Simulation summary

Ga2Al4P5As [Cm] by HSE06@PBE → computed minimum direct band gap 2.351 eV
Cl [P2_1/c] by DD-RSH-CAM → computed minimum direct band gap 5.172 eV
MgZrO3 [P4mm], on the lattice of MgTiO3 by WC → computed minimum direct band gap 2.503 eV
Mg2AgGaSeO3 [Cm] by GW (G₀W₀@HSE06) → computed minimum direct band gap 2.889 eV
Ca6MoWO12 [R-3] by r²SCAN0 → computed minimum direct band gap 5.165 eV
YScGaN3 [Imm2], at a pressure of 10 GPa by r2SCAN → computed minimum direct band gap 1.934 eV
stannite-type Cu2CdSiTe4, biaxially strained by +2.4% in the (110) plane by revPBE0 → computed minimum direct band gap 1.737 eV
zinc-blende ZnSe [F-43m] by PBEsol → computed minimum direct band gap 1.232 eV [measured: band gap = 2.71 eV (zincblende, 300 K)]
K4Pt2Te3Se [Cm], under biaxial strain of +1.6% in the (100) plane, other dimensions fixed by r²SCANh → computed minimum direct band gap 1.968 eV
IrN2 [P2_1/c] by HSE06 → computed minimum direct band gap 1.772 eV, hole conductivity effective mass (directional harmonic mean) 0.382 m_e
BaCa2CdSi2O8 [P-3m1] by DD-PBE0 → computed minimum direct band gap 6.810 eV
Mg2GeSiN4 [I-42m] by HSE06 → computed minimum direct band gap 3.969 eV
Na2LaSbTe3S [Pm] by PBEsol → computed minimum direct band gap 1.412 eV
Hf4ZrTiN4O6 [Cm], at a pressure of 2 GPa by M06-2X → computed minimum direct band gap 6.737 eV, median optical transition energy 11.96 eV
C20H17N3O3 [P1], at a pressure of 4 GPa by DD-RSH-CAM → computed minimum direct band gap 5.333 eV
Al5Ga2P6As [R3m], at a pressure of 2 GPa by HSE06 → computed minimum direct band gap 2.860 eV
CsLiOsO4 [I-4] by HSE06 → computed minimum direct band gap 2.279 eV, hole conductivity effective mass (directional harmonic mean) 6.856 m_e
Ga2AlAs3 [Cm] by LDA → computed minimum direct band gap 0.627 eV
ε-InSe by HSE12s → computed minimum direct band gap 1.266 eV [measured: band gap = 1.31 eV (4 K, near-band-edge photoluminescence peak)]
Mg3Hg5S8 [R3m] by HSE06 → computed minimum direct band gap 1.290 eV
In3GaP3As [P3m1] by HSE06 → computed minimum direct band gap 0.847 eV
CClN [Pmmn] by HLE17 → computed minimum direct band gap 6.789 eV
C8H4N2S2 [P2_1/c], at a pressure of 6 GPa by DD-r²SCANH → computed minimum direct band gap 4.151 eV
Cd2Ga2O5 [R3m] by HSE06 → computed minimum direct band gap 1.353 eV
MgMoO4 [C2/c] by HSE06 → computed minimum direct band gap 4.152 eV [measured: MgMoO4 (C2/m): optical gap = 4.97 eV (the energy at which the edge's Urbach tails converge, from 100 to 500 K, by optical absorption, on a single crystal)]
YAgSe2 [C2/m], biaxially strained by +3% in the (100) plane by r2SCAN → computed minimum direct band gap 2.287 eV
Ge5TeSe4 [C2/m], at a pressure of 3 GPa by r2SCAN (remark: doubtful: the gap is so narrow that the bands may be crossed or inverted) → computed minimum direct band gap 0.031 eV
Sn8TeO7 [Cm] by SOGGA → computed minimum direct band gap 1.306 eV
alpha-SnO [P4/nmm], +3.6% shear, axes [001] and [110] by HISS → computed minimum direct band gap 2.942 eV [measured: unstrained SnO (P4/nmm): smallest direct gap = 2.27 eV]
Ag2ZnSiO4 [Pc], biaxially strained by -0.8% in the (001) plane by HSE06 → computed minimum direct band gap 2.372 eV
Al4PAsBiSb [Pm] by r²SCANh → computed minimum direct band gap 1.144 eV
AgCu2AsSe3S [Cm] by HSE06 → computed minimum direct band gap 0.586 eV